{"compound": "monoclinic Co2GeSi", "space_group": "P2_1", "system": "(100)-plane biaxial strain: -0.8%", "method": "PET-OMAD-S (machine-learned potential)", "V/N [Å^3/atom]": 11.1}
{"compound": "monoclinic IrCuAs2I2", "space_group": "P2_1/c", "system": "under 2 GPa pressure", "method": "PBE+D3(BJ)", "V/N [Å^3/atom]": 20.9}
{"compound": "orthorhombic NiFe", "space_group": "Pmmm", "method": "MACE-MPA-0 (machine-learned potential)", "V/N [Å^3/atom]": 11.4, "measured": "NiFe (P4/mmm): volume 11.49 Å³/atom (diffraction)"}
{"compound": "tetragonal Co2HfSi2", "space_group": "I4/mmm", "system": "(001)-plane biaxial strain: +1.2%", "method": "PET-OMat-S (machine-learned potential)", "V/N [Å^3/atom]": 13.6}
{"compound": "Sm2NiSi4", "space_group": "Cmcm", "method": "GGA-PBE", "V/N [Å^3/atom]": 19.7}
{"compound": "monoclinic Ge2Si3", "space_group": "C2/m", "method": "GGA-PBEsol", "V/N [Å^3/atom]": 21.2}
{"compound": "orthorhombic Mo3ReS8", "space_group": "Imm2", "method": "GFN1-xTB (tight binding)", "remark": "doubtful: it relaxed to a cell whose proportions differ from the given one's by over 8%", "V/N [Å^3/atom]": 17.7}
{"compound": "orthorhombic W2MoVS8", "space_group": "Pmm2", "system": "(010)-plane biaxial strain: +1.5%", "method": "LDA", "V/N [Å^3/atom]": 17.0}